Computed values

formula, space group, system, method, remark, result, measured
rock-salt CaO, -, -, AFQMC, -, V/N 13.9 A^3/atom, "volume = 13.97 Å³/atom (293 K, diffraction)"
Ag2Cu2TiS4, I-42m, "Hf substituting for Ti, 1 in 4", DFT-r2SCAN, -, energy of substitution 0.07 eV, -
Sc₆SbSe₅, #12, -, PET-OMat-S (machine-learned potential), without LO-TO splitting, ω_max(Γ) 251 cm-1, -
In₃Al₂PAs₄, #44, "(100) facet, 8.3 Å thick layer", N12-SX, -, CBM depth below vacuum 3.64 eV, -
Ti₄TaRu₃Al₂, #99, "(110) facet, 8.5 Å thick layer", DFT-r2SCAN, -, electron work function 4.46 eV, -
NbCoAl, Pnma, "(010) surface, 7.7 Å film", DFT-HSE06, -, density of states within about 0.2 eV of the Fermi energy 0.450 states/eV per atom, -
Zr₄Ni₇PdSb₄, #187, close dopant pair, DFT-r2SCAN, -, density of states within about 0.4 eV of the Fermi energy 0.579 states/eV per atom; pair binding energy (negative = bound) 0.000 eV, -
Mo₃Re₂S₇Te₃, #8, "2D sheet, thickness 1 layer", HSE06+D3(BJ), -, "computed direct gap E_g,dir 1.096 eV", -
MgRhCu2, P4/mmm, "neutral H interstitial, 32-atom cell", DFT-r2SCAN, -, density of states within about 0.4 eV of the Fermi energy 0.448 states/eV per atom, -
Sr₂AgGa, #38, "K_{Sr} defect (next to 4 Ag and 3 Ga), 1/12 substitution", DFT-HSE06, doubtful: it includes the strain energy of another functional's geometry, energy of substitution 0.88 eV, -
RbK₂Bi, #187, "(112̄0) facet, 9.3 Å thick layer", DFT-HSE06, doubtful: the gap is so narrow that the bands may be crossed or inverted, "computed direct gap E_g,dir 0.058 eV", -
ReOF₂, -, 2D sheet, r2SCAN+rVV10, -, electron work function 7.19 eV, -
Sb8Te3, C2/m, -, r2SCAN+D3(BJ), -, density of states within about 0.4 eV of the Fermi energy 0.157 states/eV per atom, -
Fe3Ni, R-3m, -, DFT (LDA), -, computed energy band gap 0.00 eV, -
Heusler TiCo₂Al, #225, -, DFT-PBEsol, -, density of states within about 0.4 eV of the Fermi energy 0.595 states/eV per atom; spin polarisation near the Fermi level 35.63 %; largest single-site spin moment (m_max) 0.547 μB, ordered moment = 0.35 μB (for Co)
Hf₂Nb₂C₃, #2, "Hfᵢ⁰ defect, supercell size: 35 atoms, reference: pure elements", DFT-r2SCAN, -, energy of formation 6.76 eV, -
HfZr₃Se₈, #166, "2D sheet, thickness 1 layer", GLLB-SC, -, "computed direct gap E_g,dir 1.271 eV", -
Au2In6Sn, P-3m1, "(10-10) surface, 8.0 Å film", DFT-HSE06, -, computed energy band gap 0.00 eV, -
MgHfFe4, F-43m, -, DFT-PBEsol, -, density of states within about 0.4 eV of the Fermi energy 0.854 states/eV per atom; spin polarisation near the Fermi level 1.62 %; largest single-site spin moment (m_max) 1.555 μB, -
Pt₂NiCu₃, #12, "(100) facet, 3.9 Å thick layer", HSE12s, -, electron work function 4.75 eV, -
Mg₂Au₃Ag₄, #12, -, DFT-HSE06, -, computed energy band gap 0.00 eV, -
WSTe, -, "Te_{W}⁰ defect (12-fold site) in a sheet, supercell size: 36 atoms, reference: pure elements", DFT-HSE06, -, energy of formation 5.72 eV, -
LaPt₄Ni, #162, "V_{Pt}⁰ defect (8-fold site), 36 atoms per supercell", vdW-DF-cx, -, density of states within about 0.4 eV of the Fermi energy 0.814 states/eV per atom, -
H₃OBr, -, "V_{H}⁰ defect in a sheet, 35 atoms per supercell", HISS, doubtful, valence band maximum below the vacuum level 8.38 eV, -
Pd₄Te, #114, "(110) facet, 11.4 Å thick layer", DFT-r2SCAN, -, surface energy per unit area 0.94 J m⁻², -
Nb3Ru5Co2Ag2, Pm, "neutral Nb-on-Co antisite (next to 1 Co, 4 Nb and 7 Ru), 24-atom cell, from the pure elements", PET-OMat-S (machine-learned potential), -, energy of formation 0.85 eV, -
Rb₂SrSnTe₄, #121, "(001) facet, 15.9 Å thick layer", DFT-HSE06, -, computed energy band gap 1.80 eV, -
InClBr₂, #5, "2D sheet, thickness 1 layer", PET-OMAD-S+D3(BJ) (machine-learned potential), -, cleavage energy E_cl 0.27 J m⁻², -
BaMg7Al5, Cm, "neutral Al vacancy (next to 3 Al and 7 Mg), 26-atom cell, from the pure elements", DFT-PBEsol, -, energy of formation 0.78 eV, -
Ta₅Ru, #123, "(110) facet, 4.5 Å thick layer", r2SCAN+SOC, -, electron work function 4.53 eV, -
Sc4InS2, P21/m, "I substituting for S, 1 in 8", DFT (LDA), -, density of states within about 0.4 eV of the Fermi energy 0.704 states/eV per atom, -
Hf₂TiSe₆, -, "Sb_{Ti} defect in a sheet, 1/4 substitution", DFT-HSE06, -, electron work function 5.99 eV, -